First-principles data

Q: What does PBE+D3(BJ) give for hexagonal SSeTa (P63mc)?
A: The mean atomic volume is 19.7 A^3/atom.

Task: estimate the r2SCAN result for trigonal HfN3TaZr (P3m1) (at 10 GPa).
Answer: mean atomic volume 11.0 A^3/atom

Q: What does rVV10 give for VMoCl6 (P-31m) (-1% biaxial strain in the (10-10) plane)?
A: The mean atomic volume is 23.2 A^3/atom.

In experiments on unstrained NiSi (Pnma), the volume is 12.15 Å³/atom (diffraction).
Task: estimate the LDA result for orthorhombic NiSi (Pmmn) (ε_[010] = +1.2%, uniaxial).
Answer: mean atomic volume 11.0 A^3/atom

Q: What does MACE-MPA-0 (machine-learned potential) give for GdScSi4 (I-4m2)?
A: The mean atomic volume is 18.0 A^3/atom.

Task: estimate the PET-OMat-S (machine-learned potential) result for orthorhombic O4TiV (Cmmm).
Answer: mean atomic volume 10.5 A^3/atom

As measured, unstrained N4Si3 (P63/m) has a volume of 10.39 Å³/atom (150 K, diffraction).
Task: estimate the GFN1-xTB (tight binding) result for willemite-II N4Si3 (biaxially strained by -1% in the (001) plane).
Answer: mean atomic volume 10.3 A^3/atom

Task: estimate the PBE result for Li2NbBiO6 (R3) (+2% uniaxial strain along [0001]).
Answer: mean atomic volume 12.7 A^3/atom

Q: What does PBE+D3(BJ) give for alpha-Mg3Bi2 (P-3m1)?
A: The mean atomic volume is 27.1 A^3/atom.

As measured, SnSb (Fm-3m) has a volume of 28.79 Å³/atom (diffraction).
Q: What does PBEsol give for rock-salt SnSb (Fm-3m)?
A: The mean atomic volume is 28.0 A^3/atom.

Q: What does r2SCAN give for orthorhombic HfO9Pb3Ti2 (Cmmm) (at 6 GPa)?
A: The mean atomic volume is 12.5 A^3/atom.

Task: estimate the PET-OMat-S (machine-learned potential) result for monoclinic C4Hf2WZr (C2/m).
Answer: mean atomic volume 12.0 A^3/atom

Task: estimate the PET-MAD-S 1.6 (machine-learned potential) result for BaSr3F8 (Pm-3m).
Answer: mean atomic volume 17.1 A^3/atom

Q: What does PET-MAD-S 1.6 (machine-learned potential) give for rhombohedral AgLiNbO6Ta (R3) (ε_[1-100] = -1%, uniaxial)?
A: The mean atomic volume is 11.5 A^3/atom.

Task: estimate the SevenNet-l3i5 (machine-learned potential) result for Fe3NiAs4 (Pm).
Answer: mean atomic volume 13.5 A^3/atom

Q: What does PBE give for orthorhombic AuNiSn8 (C222) (biaxially strained by +2% in the (001) plane)?
A: The mean atomic volume is 25.9 A^3/atom.